KAsP2O7 (P-1), spin polarization neglected by r²SCAN → E_form -2.12 eV per atom
Re2BaO8 (I-4) by r²SCAN → E_form -2.18 eV per atom
Ga2ScGe (P4/mmm) by r²SCAN → E_form -0.43 eV per atom
Nb2Ca2O7 (Cc) by r²SCANh → E_form -3.17 eV per atom [experiment: Nb2Ca2O7 (P21): formation enthalpy = -3346 kJ/mol, or -3.153 eV/atom (298.15 K)]
LaAgMgTeO6 (P21) by r²SCAN → E_form -2.10 eV per atom
MgLi2Ge2Te2Se2 (R-3m) by r²SCAN+rVV10 → E_form -0.68 eV per atom
alpha-quartz GeO2 (P3221) by HSE06 → E_form -1.68 eV per atom [experiment: formation enthalpy = -557.82 kJ/mol (hexagonal, 298 K)]
Mn2HF3 (P2_1/c) by r²SCAN+U → E_form -2.17 eV per atom
Na2LaAgB2O6 (P2_1/c) by HSE06 → E_form -2.31 eV per atom
TiLiO2 (Fddd) by r²SCAN+U → E_form -2.85 eV per atom
spinel Al2CdS4 (Fd-3m) by r²SCAN → E_form -1.14 eV per atom
LaPt2Si2 (I4/mmm) by r²SCAN → E_form -1.09 eV per atom
SbNOF6 (P-1), spin polarization neglected by r²SCAN+rVV10 → E_form -1.93 eV per atom
In7BiSb2Te6 (C2) by r²SCAN → E_form -0.36 eV per atom
Cu2Se (P2_1/c) by r²SCAN+rVV10 → E_form -0.12 eV per atom [experiment: formation enthalpy = -59.31 kJ/mol (powder, 298.15 K, calorimetry)]
KLa3Sc2Ru4As4O5 (P4/mmm) by r²SCAN → E_form -2.15 eV per atom
SrGa2Si4 (Cmc21), no spin by r²SCAN → E_form -0.23 eV per atom
Nd4Sr12O15 (Im-3m) by r²SCAN → E_form -2.79 eV per atom
Ru2Ni2La2PbSrO12 (P1) by r²SCAN → E_form -2.09 eV per atom
PtGeS (Pca21) by HSE06 → E_form -0.71 eV per atom
InS (R-3m) by r²SCAN+rVV10 → E_form -0.69 eV per atom [experiment: InS (Pnnm): formation enthalpy = -33.6 kcal/mol (298 K, combustion calorimetry)]
HfTiN2 (R-3m) by PBEsol → E_form -1.87 eV per atom
Mo4C15O4N3Cl8 (Amm2) by r²SCAN+rVV10 → E_form -0.64 eV per atom
Ba3Nb4O12 (Im-3m) by r²SCAN → E_form -3.11 eV per atom
SrTa2O6 (P4/mmm) by r²SCAN → E_form -3.27 eV per atom
Os3Mn2C (P-6m2) by r²SCAN → E_form 0.08 eV per atom
FeTiO3 (Cc) by r²SCAN+U → E_form -2.57 eV per atom [experiment: FeTiO3 (R-3): formation enthalpy = -1235.5 kJ/mol (298 K)]
As2Se5 (Ama2) by r²SCAN+rVV10 → E_form -0.06 eV per atom
Bi2MnTiO6 (P1) by r²SCAN+U → E_form -2.08 eV per atom
ZnCdSiTe4 (I-4) by r²SCAN → E_form -0.35 eV per atom
AlSc3O (Pm-3m) by PBEsol → E_form -1.54 eV per atom
TiBi8F6 (P2_1/m) by r²SCAN → E_form -1.63 eV per atom